Calculated properties

* ordered AcOBr0.25Cl0.75 [I4mm]: PBE0 theoretical E_gap 6.48 eV
* MgZn5O6 [P31m]: rigid-ion Morse (force field) G_VRH 37.51 GPa, E_VRH 103.6 GPa, elastic stiffness constant C11 205.3 GPa, elastic stiffness constant C12 135.4 GPa, elastic stiffness constant C13 117.5 GPa, elastic stiffness constant C33 167.3 GPa
* Ti2InC MAX phase, neutral point defect Va_C, 32-atom cell, from the pure elements: MACE-MPA-0 (machine-learned potential) formation enthalpy 3.21 eV
* fluorite-type ScH2: r2SCAN average volume per atom 9.1 A^3/atom; vs measured: volume = 9.12 Å³/atom (diffraction)
* InGa2Al3N6 [Cm], neutral Al vacancy (site 3 of 3), 36-atom cell: PBE total magnetic moment per cell 3 μB, largest on-site spin moment 0.450 μB
* GaSe [P63/mmc], (10-10) surface, 6.5 Å film: PBE surface energy per unit area 0.27 J/m²
* Ga4PN3 [P-43m]: PBE GaN–GaP mixing energy (F-43m endmembers as reference) 199.6 meV atom⁻¹
* EuSrO2 [P4/mmm]: PBE total magnetic moment per atom 1.75 Bohr magnetons per atom
* HfSnSi2O8 [I-4m2]: PBE harmonic average of the effective mass of holes over crystal directions 2.283 mₑ
* SnSSe [P3m1], neutral Se-on-S antisite (site 4 of 4), 36-atom cell: PBE0@PBE theoretical largest gap near EF 1.693 eV, theoretical electronic gap between occupied and empty levels 1.693 eV; vs measured: SnSSe (alloy, P-3m1): band gap = 1.59 eV (nanostructure, diffuse reflectance)
* GeSi5 [I-4m2], (100) surface, 7.8 Å film, hydrogen-capped: HSE06@PBE theoretical minimum direct band gap 1.901 eV
* ordered BiSbSe0.5Te2.5 [P2/m]: PBE+D3(BJ) a 7.412 Å, lattice parameter b 4.285 Å, c 10.32 Å, volumetric mass density 7.179 g/cm^3, average nearest-neighbor distance ⟨dNN⟩ 3.026 Å, lattice parameter β (conventional cell) 103.4 deg
* In3Al3SbP5 [Cm]: LDA harmonic average of the effective mass of holes over crystal directions 0.251 mₑ, InAlSb2–InAlP2 mixing energy (R3m endmembers as reference) 10.09 meV atom⁻¹
* ordered GaAs0.75P0.25 [P-43m]: r2SCAN average volume per atom 22.1 A^3/atom
* ordered Hf0.75Ti0.25N [Pmm2], neutral point defect Va_N (next to 5 Hf and 1 Ti), 32-atom cell: PBE mean outward NN displacement Δr around the defect 0.037 Å, largest host-atom relaxation distance 0.081 Å
* Nb8C7N [P-3m1]: SevenNet-0 (machine-learned potential) average volume per atom 11.4 A^3/atom
* W2B [I4/mcm]: r2SCAN a 5.564 Å, c 4.767 Å; vs measured: a = 5.568, c = 4.744 Å (C16)
* Cd6SSe5 [Cm]: WC theoretical largest gap near EF 0.496 eV, theoretical electronic gap between occupied and empty levels 0.496 eV
* NbRuAl2(1 0 0) slab [I-4m2], 5.9 Å film: PET-OMAD-S (machine-learned potential) surface energy per unit area 2.02 J/m²
* K2Au2GeSe4(0 1 0) slab [Fddd], 14.0 Å film: HSE06@PBE theoretical E_gap 2.21 eV
* KAgO2 [P21/c]: MACE-MPA-0 (machine-learned potential) (remark: without LO-TO splitting) highest phonon wavenumber at q = 0 (without LO–TO splitting) 479 1/cm
* MgHgZnS3 [P3m1], (11-20) surface, 6.0 Å film: RPBE+U electron affinity χ 3.73 eV
* WPt3(1 0 0) slab [I4/mmm], 7.8 Å film: PBE E_vac − EF 5.37 eV
* In3PSb2 [P3m1]: PBE+D3 (remark: doubtful: it includes the strain energy of another functional's geometry) formation energy from the elements -0.13 eV/atom